{"formula": "(11-20) rhombohedral Cs₂O surface", "sg": "R-3m", "case": "slab thickness = 8.5 Å", "xc": "r2SCAN", "ionization energy [eV]": 1.91}
{"formula": "Mo2Pt3Au3", "sg": "P4mm", "xc": "PET-MAD-S 1.6 (machine-learned potential)", "elastic constant C44 [GPa]": 16.15}
{"formula": "hexagonal K₅AuAs₂", "sg": "P6₃/mmc", "xc": "PBEsol", "lattice constant a [Å]": 5.685, "lattice constant c [Å]": 19.16, "density [g/cm³]": 3.358, "mean distance to the nearest neighbour [Å]": 2.985, "mean distance from As to its nearest neighbour [Å]": 2.483, "experimental value": "a = 5.73, c = 19.216 Å (diffraction)"}
{"formula": "MnP-type PdGe", "xc": "PBEsol", "density of states within about 0.4 eV of the Fermi level [states/eV per atom]": 0.269}
{"formula": "AlAs", "xc": "PET-OMAD-S (machine-learned potential)", "longitudinal speed of sound in a polycrystal [km/s]": 5.611, "transverse speed of sound in a polycrystal [km/s]": 3.147, "elastic Debye temperature [K]": 367.2, "experimental value": "longitudinal speed of sound 5.7 km/s (approximate, derived from GaAs/AlAs superlattice line frequencies with elastic model, along growth axis, Raman folded acoustic phonons), Debye temperature 417 K (sphalerite)"}
{"formula": "monoclinic ordered Ga₀.₅Al₀.₅P", "sg": "Pm", "case": "neutral antisite Al on the P sublattice (AlP) (site 4 of 6), relative to the pure elements, supercell of 24 atoms", "xc": "SevenNet-0+D3(BJ) (machine-learned potential)", "defect formation energy [eV]": 2.72}
{"formula": "orthorhombic ordered Ta₀.₂₅Nb₀.₇₅N", "sg": "Pmm2", "case": "neutral Nb-site vacancy (VNb) (site 2 of 3), calculated in a cell of 32 atoms", "xc": "PBEsol", "density of states within about 0.4 eV of the Fermi level [states/eV per atom]": 0.245}
{"formula": "1T-SnSSe", "case": "ultrathin sheet, thickness of 4 layers", "xc": "HSE06@PBE", "calculated band gap [eV]": 1.06, "experimental value": "SnSSe (alloy, P-3m1): band gap 1.59 eV (nanostructure, diffuse reflectance)"}
{"formula": "(1 1 0) GaP surface", "case": "slab thickness = 9.6 Å", "xc": "PBEsol", "ionization energy [eV]": 5.32, "experimental value": "ionisation energy 6.01 eV ((110) face)"}
{"formula": "monoclinic As₂S₃", "sg": "C2/m", "case": "neutral As-site vacancy (VAs) (6-fold site), As-rich case, periodic cell with 30 atoms", "xc": "PBE+D3(BJ)", "defect formation energy [eV]": 2.31}
{"formula": "(11-20) trigonal ordered Ga₀.₅Al₀.₅Sb surface", "sg": "P3m1", "case": "slab thickness = 8.7 Å", "xc": "PBE+D3(BJ)", "electron affinity [eV]": 3.94}
{"formula": "(1 1 0) sphalerite-type CdSe surface", "case": "slab thickness = 11.0 Å", "xc": "PBE+D3(BJ)", "remark": "doubtful: it includes the strain energy of another functional's geometry", "surface energy [J/m2]": 0.44}
{"formula": "(1 0 0) tetragonal HfO₂ surface", "sg": "P4₂/nmc", "case": "slab thickness = 3.5 Å", "xc": "LDA", "calculated band gap [eV]": 3.79, "experimental value": "bulk HfO2 (monoclinic, P21/c): band gap 5.8 eV"}
{"formula": "alpha-AgGaO₂", "xc": "PBEsol", "volume [Å³/atom]": 11.9, "experimental value": "AgGaO2 (Pna21): volume 13.59 Å³/atom (293 K, diffraction)"}
{"formula": "tetragonal ordered Ge₀.₈Si₀.₂", "sg": "I-4m2", "case": "Mn on the Si site (MnSi), on 1 of 6 sublattice sites", "xc": "MACE-MPA-0 (machine-learned potential)", "substitution energy [eV]": 1.36}
{"formula": "rhombohedral YGaO₃", "sg": "R32", "case": "neutral O-site vacancy (VO) (next to 2 Ga and 2 Y), relative to the pure elements, supercell of 40 atoms", "xc": "PBEsol", "defect formation energy [eV]": 5.54}
{"formula": "monoclinic GaBAl₂N₄", "sg": "Pm", "xc": "PBEsol", "mean distance from Ga to its 4 nearest neighbours [Å]": 1.916, "mean distance from B to its 4 nearest neighbours [Å]": 1.674}
{"formula": "MgCu2", "sg": "Fd-3m", "case": "neutral O interstitial, 24-atom cell, Cu-rich", "xc": "PBEsol", "defect formation energy [eV]": -1.93}
{"formula": "MgZn2SeTe2", "sg": "Imm2", "xc": "PBE+D4", "calculated smallest direct gap [eV]": 1.181}
{"formula": "In2AlGaP3As", "sg": "Pmm2", "xc": "PBE", "energy of formation [eV/atom]": -0.34}
{"formula": "cubic Ca₆SnGeO₂", "sg": "Fm-3m", "xc": "MACE-MPA-0 (machine-learned potential)", "shear modulus (Hill average) [GPa]": 45.54, "Young's modulus (Hill average) [GPa]": 109.3, "highest zone-centre vibration of the computed cell [cm⁻¹]": 314.6, "energy of mixing from Ca3SnO and Ca3GeO in the Pm-3m structure [meV/atom]": 3.299, "Poisson's ratio (Hill average)": 0.200, "longitudinal speed of sound in a polycrystal [km/s]": 5.961}
{"formula": "ScAlN2", "sg": "I41/amd", "case": "(001) surface, 4.2 Å film", "xc": "MACE-MPA-0 (machine-learned potential)", "surface energy [J/m2]": 1.21}
{"formula": "(1 0 0) orthorhombic Cu₃BrI₂ surface", "sg": "Imm2", "case": "slab thickness = 4.2 Å", "xc": "PBE", "ionization energy [eV]": 4.68}
{"formula": "trigonal Si₆Sn₅Ge", "sg": "P31m", "xc": "PBEsol", "remark": "doubtful: the gap is so narrow that the bands may be crossed or inverted", "calculated band gap [eV]": 0.06}